Simulation summary

HfSnSe2Te2 (P3m1), at 6 GPa; HSE06+D3(BJ); computed E_g: 0.00 eV
Zn2Sb2O7 (C2/m); DFT (r2SCAN); heat of formation: -1.49 eV atom⁻¹
NbPt4Se8Te2 (P3m1), +0.8% biaxial strain in the (0001) plane; HSE06+D3(BJ); computed E_g: 0.00 eV
PbCdF4 (P4/mmm), at 15 GPa; mBEEF; V/N: 13.6 Å³ per atom
C10H24Cu2N4O8 (P-1), at 8 GPa; r²SCAN+D3(BJ) (remark: not the ground state; doubtful: two programs disagree under rVV10); b-axis lattice constant: 7.864 Å
SbGa3Se4Te2 (Cm); PET-OMAD-S+D3(BJ) (machine-learned potential); lowest optical-branch frequency at the BZ center (negative for an imaginary mode): 25.41 cm^-1
LaGaO3 (Imma); DFT-PBEsol; bulk modulus K: 179 GPa [experimental value: LaGaO3 (Pnma): bulk modulus = 172 GPa (isothermal equation of state from diffraction to 2.2 GPa)]
RhCo3C (Pm-3m); DFT (r2SCAN) (remark: doubtful); V/N: 10.8 Å³ per atom
chalcopyrite CdGeAs2, -3.6% biaxial strain in the (100) plane, other dimensions held; DFT (r2SCAN); average of the two in-plane principal stresses (tension taken as positive): -5.817 GPa
PbSi5C3Ge3 (P3m1); DFT (r2SCAN); volumetric mass density: 5.191 g cm⁻³; mean nearest-neighbour (NN) spacing: 2.113 Å; lattice parameter along the a axis: 3.276 Å; unit-cell edge length c: 20.70 Å; Pb-site bond length averaged over the 10 nearest neighbours: 3.283 Å
AlGaTeSSe (Pc), +2.25% shear strain between [100] and [010]; DFT-PBEsol; effective mass of electrons: 0.89 m0
RuAl2Mo2C5 (R3m); DFT-PBEsol; DOS within ~0.2 eV of E_F: 0.639 states/eV per atom
La2PdP2 (P63/mmc), at 1.5 GPa; hybrid DFT (HSE06); computed E_g: 0.00 eV
W2VSnS8 (Imm2), -2.25% biaxial strain in the (010) plane; rVV10; magnetization M: 0.10 μB/atom
Mo3W5 (Im-3m); TM; DOS within ~0.2 eV of E_F: 0.513 states/eV per atom
RuRhNiCu (Cmm2); hybrid DFT (HSE06); DOS within ~0.2 eV of E_F: 0.755 states/eV per atom; average Fermi velocity: 4.821 10⁵ m/s
Y3Tl (Pm-3m); HISS; c44: 21.36 GPa; Poisson's ratio (Hill): 0.311; aggregate compressional wave velocity V_P: 3.191 km/s; S-wave velocity of the polycrystalline material: 1.670 km/s; θ_D^el: 180.2 K
ZrSnTe4 (Cmc21), +0.75% uniaxial strain along [010]; HSE06+D3; computed E_g: 0.68 eV
Cu3Au-type Mn3Ge; r²SCAN+SOC; magnetization M: 2.35 μB/atom [experimental value: Mn3Ge (D0_22, I4/mmm): saturation moment per atom = 0.23 μB (298 K, composition Mn3.4Ge)]
Sr2Au2PAs (P-6m2); MACE-MPA-0 (machine-learned potential) (remark: without LO-TO splitting); top zone-centre optical mode: 176 cm^-1
HfMn3Mg8 (P3m1); DFT (r2SCAN); DOS within ~0.4 eV of E_F: 0.549 states/eV per atom; electron spin polarization in an energy window around E_F: -38.75 %; largest single-site spin moment (m_max): 4.347 μB
Ag6SbPTe6 (R3m); DFT-PBEsol; V/N: 26.9 Å³ per atom
AlInGa2PSb3 (P1), P1 order with 50% unlike pairs; PET-MAD-S 1.6 (machine-learned potential); heat of formation: -0.24 eV atom⁻¹
Cu3In2Sn (Amm2); DFT-PBEsol; DOS within ~0.2 eV of E_F: 0.357 states/eV per atom
Ta7W (C2/m); optB88-vdW; DOS within ~0.2 eV of E_F: 1.134 states/eV per atom
Cr2ZrS4 (C2/m), spins alternating (001) planes; DFT (r2SCAN); V/N: 18.4 Å³ per atom
L1₂-ordered Pt3Ag, +1% uniaxial strain along [110]; SCAN (remark: doubtful); DOS within ~0.2 eV of E_F: 0.860 states/eV per atom
Sn9C7 (P3m1); hybrid DFT (HSE06) (remark: doubtful: it includes the strain energy of another functional's geometry); heat of formation: 1.14 eV atom⁻¹
NiPd2Fe (P4/mmm), +2% biaxial strain in the (001) plane; DFT-PBEsol; magnetization M: 1.14 μB/atom
GePb6C6Sn (R3m); optB88-vdW; heat of formation: 1.20 eV atom⁻¹
PbFCl-type BaFCl; hybrid DFT (HSE06); computed E_g: 6.82 eV
In2O3 (Pnma); r²SCANh; computed direct band gap: 1.587 eV [experimental value: In2O3 (cubic bixbyite, Ia-3): band gap = 2.9 eV]